First-principles data

According to LDA, BaCuAs (space group P-6m2) (fixed BaCuP cell) has a DOS within ~0.2 eV of E_F of 0.360 states/eV per atom and a Fermi-surface average of v_F of 2.467 10⁵ m/s.
At the LDA level, TaZn3 (space group Pm-3m) shows a DOS within ~0.2 eV of E_F of 0.301 states/eV per atom and a Fermi-surface average of v_F of 6.115 10⁵ m/s.
At the r2SCAN level, V9Ti2Re (space group Cmmm) (biaxial ε_∥ = +3%, (010) plane) (remark: without LO-TO splitting) shows a top zone-centre optical mode of 267 cm^-1.
At the HSE06 level, ordered Cd0.5Zn0.5Se0.5Te0.5 (space group R3m) shows a calculated band gap of 1.61 eV.
At the PBEsol level, KAlGe (space group P-6m2) shows a formation energy from the elements of -0.13 eV/atom.
At the HSE06+BSE level, SrSnF6 (space group P312) shows a binding energy of the lowest Q = 0 exciton of 2.877 eV, a lowest bright exciton energy of 5.591 eV and an index of refraction at 589 nm (excitons included) of 1.483.
At the HISS level, Pt3In2Cu (space group P-3m1) shows a cell volume per atom of 16.7 Å³/atom.
According to HSE06, Fr2AgCl5 (space group P4/mmm) (remark: doubtful: it relaxed to a cell whose proportions differ from the given one's by over 8%) has a cell volume per atom of 37.4 Å³/atom.
According to PBEsol, Na2YKI5Br (space group P1) has a Debye temperature Θ_D from the average sound velocity of 108.0 K.
According to LDA+U, fluorite-type chromium dioxide (space group Fm-3m) has a cell volume per atom of 8.4 Å³/atom. Experimentally, CrO2 (P42/mnm) has a volume of 9.50 Å³/atom (diffraction).
According to r2SCAN, VW2Mo5 (space group I4/mmm) has a lowest zone-center optical phonon frequency (negative if imaginary) of 143.2 cm^-1.
At the GFN1-xTB (tight binding) level, cubic boron arsenide (space group F-43m) (biaxial ε_∥ = +2%, (110) plane) shows a strain energy per atom of 11.99 meV/atom and an average in-plane stress (tensile positive) of 7.098 GPa.
According to HSE06, cubic spinel zinc gallate (at 3 GPa) has a calculated direct band gap of 4.671 eV.
According to HISS, Sn2Pb2CGe3 (space group Pmm2) has a lowest zone-center optical phonon frequency (negative if imaginary) of 39.13 cm^-1.
According to PBEsol, MgZn2O3 (space group I-4m2) (+2% biaxial strain in the (001) plane) has a strain energy per atom of 2.398 meV/atom and an average in-plane stress (tensile positive) of 1.716 GPa.
At the PBEsol level, rhodium (space group R-3m) (remark: without LO-TO splitting) shows a top zone-centre optical mode of 236 cm^-1.
At the HSE06 level, Cd7S2Te5 (space group R3m) shows a calculated band gap of 0.97 eV.
According to LDA, PdNiIn2 (space group Fm-3m) has a DOS within ~0.2 eV of E_F of 0.381 states/eV per atom, a Fermi-surface average of v_F of 9.028 10⁵ m/s, a Hill shear modulus of 35.52 GPa, a Young's modulus (Voigt–Reuss–Hill average) of 98.89 GPa, an elastic stiffness constant C11 of 173.7 GPa and an elastic stiffness constant C12 of 142.1 GPa.
At the PET-OMAD-S (machine-learned potential) level, Nb3MoAl2C2 (space group P3m1) shows an elastic stiffness constant C44 of 132.7 GPa, a Poisson's ratio (Hill) of 0.229, an isotropic aggregate V_P of 6.854 km/s, a transverse acoustic velocity v_T in polycrystalline form of 4.066 km/s and a Debye temperature Θ_D from the average sound velocity of 556.2 K.
According to r2SCAN, Co4Si (space group I4/m) (ε = -1.5% along [001], all other strain components zero) has a magnetic moment of 1.26 μB per atom.
According to r2SCAN, Al6P5As (space group C222) (+1.6% uniaxial strain along [010]) has a unit cell dimension a of 5.478 Å, a b-axis lattice constant of 16.78 Å, a length of lattice vector c of 5.477 Å, a density of 2.584 g cm⁻³, an average nearest-neighbor distance of 2.382 Å and a smallest first-neighbour distance of aluminum of 2.376 Å.
At the r2SCAN level, RbLiZnF6 (space group P312) (+1.5% strain applied along the [0001] axis) shows a strain energy per atom of 0.344 meV/atom and a stress along the uniaxial loading direction (positive for tension) of 0.485 GPa.
According to HSE06, Si2S3O (space group C2) (+1% biaxial strain in the (010) plane) has a calculated direct band gap of 4.507 eV, a strain energy per atom of 1.138 meV/atom and an average in-plane stress (tensile positive) of 0.860 GPa.
According to r2SCAN, KAg2RhF6 (space group R-3) has a lowest zone-center optical phonon frequency (negative if imaginary) of 58.18 cm^-1, an average ε_∞ of 2.824, a directionally averaged long-wavelength refractive index of 1.681 and an optical anisotropy Δn (n_e − n_o) of -0.016.
At the PBEsol+SOC level, KBaHf2O6 (space group Fm-3m) shows a calculated band gap of 0.00 eV.
At the HSE06 level, Zr4CdGa (space group I422) (-2% strain applied along the [110] axis) shows a DOS within ~0.2 eV of E_F of 0.788 states/eV per atom, a strain energy per atom of 3.690 meV/atom and a stress along the uniaxial loading direction (positive for tension) of -2.160 GPa.
According to LAK, CaZr2Ir2 (space group I4/mmm) ((001) in-plane biaxial strain of +3%, no out-of-plane cell relaxation) has a DOS within ~0.2 eV of E_F of 0.761 states/eV per atom, a strain energy per atom of 30.17 meV/atom and an average in-plane stress (tensile positive) of 6.522 GPa.
At the MS0 level, Ta6As5P (space group P-62m) shows a cell volume per atom of 16.8 Å³/atom.
At the PET-MAD-S 1.6 (machine-learned potential) level, ordered Ta2W0.5Mo0.5 (space group P4/mmm) shows a cell volume per atom of 17.3 Å³/atom.
At the PBEsol level, C4Nb5Mo3 (space group Cm) shows a cell volume per atom of 13.2 Å³/atom.
According to PBEsol, HfSiCSn (space group R3m) has a lowest zone-center optical phonon frequency (negative if imaginary) of 37.67 cm^-1.
According to PBEsol, SnSi5C6 (space group P31m) has a static dielectric constant of 11.4.